First-principles data

β-Si3N4 | r2SCAN+rVV10 | energy of formation: -1.34 eV/atom; vs experiment: formation enthalpy -1.226 eV/atom (powder, 298.15 K, fluorine combustion calorimetry)
tetragonal LuFe2Ge2 [I4/mmm] | r2SCAN, from the Fermi surface | mean plasma frequency: 3.99 eV
monoclinic RbCuPdTe5 [P21/m] | r2SCAN | volume: 32.6 Å³/atom
orthorhombic CsLuF4 [Cmcm] | r2SCAN | density: 4.99 g/cm³ | cohesive energy: 5.33 eV/atom
hexagonal NaPbF3 [P63] | r2SCAN | volume: 16.4 Å³/atom
CaPaPt4 [I4mm] | r2SCAN | energy of formation: -0.97 eV/atom
monoclinic CuMgF5 [C2/c] | r2SCAN with independent particles and HSE06's gap | electronic permittivity by independent particles: 2.78 | Abbe number: 8.9 | spread of the onset of absorption between polarisations: 0.12 eV | absorption coefficient at 589 nm: 0.00 per μm
ZrSnN2 [R3m] | DD-r2SCANH with spin-orbit coupling | computed band gap: 1.79 eV